Simulation summary

## Zn4SSe2Te (Pmm2), sheared by +1.2% between the [100] and [010] axes
DFT-r2SCAN results
lowest q = 0 optical phonon frequency ν_opt (minus sign if imaginary): 53.47 cm^-1

## LaPtSb (I4_1md)
r2SCAN+rVV10+SOC results
electronic DOS in a window of about ±0.2 eV centered on the Fermi energy: 0.484 states/eV per atom

## In2AlN2Sb (P3m1)
AM05 results
ΔE_f: -0.12 eV atom⁻¹

## chalcopyrite CuGaS2 (I-42d)
DFT-r2SCAN results
mean atomic volume: 18.6 Å³ per atom
measured: volume 18.72 Å³/atom (diffraction)

## Nb2CrMn (Fm-3m), uniaxial strain ε = +2% along [001]
DFT-PBEsol results
electronic DOS in a window of about ±0.2 eV centered on the Fermi energy: 0.801 states/eV per atom
avg. Fermi velocity v_F: 3.965 10⁵ m/s
energy relative to the unstrained structure: 6.044 meV/atom
tension-positive uniaxial stress: 6.729 GPa

## LaYCu2Ge2 (P-3m1)
DFT-PBEsol results
incompressibility: 92 GPa

## Ti4PN2S (P-6m2)
MACE-MPA-0 (machine-learned potential) results
incompressibility: 193 GPa

## MgHgO2 (C2/c)
DFT-PBEsol results
conduction-band effective mass: 0.48 m₀

## LiZrNO (P-6m2)
DFT-PBEsol results
elastic modulus C13: 63.96 GPa
elastic modulus C44: 95.04 GPa
polycrystalline Poisson's ratio ν (Hill average): 0.330

## Mn3ZnS2Te2 (Pm)
DFT-PBEsol results
incompressibility: 34 GPa

## Nb3CuAu2Zn6 (Cmmm), uniaxial strain ε = -1.2% along [010]
CHGNet 0.3.0 (machine-learned potential) results
lowest q = 0 optical phonon frequency ν_opt (minus sign if imaginary): 33.79 cm^-1

## ZnRuAs (P-62m)
DFT-PBEsol results
mean atomic volume: 14.6 Å³ per atom